Simulation summary

| crystal | symmetry | system | method | remark | result | lab value |
|---|---|---|---|---|---|---|
| Ta2LiKO6 | #146 | at 3 GPa | DFT (PBE) | doubtful | hole eff. mass (directional harmonic avg.) 2.196 m_0 | - |
| SnZrPb2O6 | #38 | at 3 GPa | PET-OMat-S (machine-learned potential) | - | volume per atom 14.3 Å^3/atom | - |
| TaWCo3Cu | R3m | - | DFT-LDA | - | volume per atom 11.9 Å^3/atom | - |
| cubic double perovskite NbYBa2O6 | - | - | DFT (PBE) | - | modulus of rigidity (Hill average) 78.27 GPa; Young's modulus E in the Hill approximation 196.8 GPa; c11 264.7 GPa; c12 70.28 GPa; c44 67.70 GPa | Young's modulus = 217 GPa (nanoindentation) |
| Mo3WS6Se2 | #156 | - | GFN1-xTB (tight binding) | doubtful: it relaxed to a cell whose proportions differ from the given one's by over 8% | calculated band-gap energy 0.09 eV | - |
| CdCaSbI | #25 | at 1 GPa | r2SCAN meta-GGA | - | volume per atom 41.0 Å^3/atom | - |
| SnCuO2 | #99 | +3% biaxial strain parallel to (001) | DFT-LDA | - | volume per atom 14.5 Å^3/atom | - |
| GaAs | - | -2.4% biaxial strain parallel to (001) | GW (G0W0@PBE) | - | calculated band-gap energy 0.74 eV | unstrained GaAs (sphalerite, F-43m): band gap = 1.43 eV (at Γ) |
| GeSiCSn | #160 | - | LAK | doubtful: it includes the strain energy of another functional's geometry | heat of formation 0.39 eV atom⁻¹ | - |
| HgKBr3 | #161 | - | DFT (PBE) | - | volume per atom 34.5 Å^3/atom | - |
| Pt2AgAsO4 | #71 | - | DFT (PBE) | - | volume per atom 13.3 Å^3/atom | - |
| CuPdCo | #156 | - | MACE-MPA-0 (machine-learned potential) | - | heat of formation 0.11 eV atom⁻¹ | - |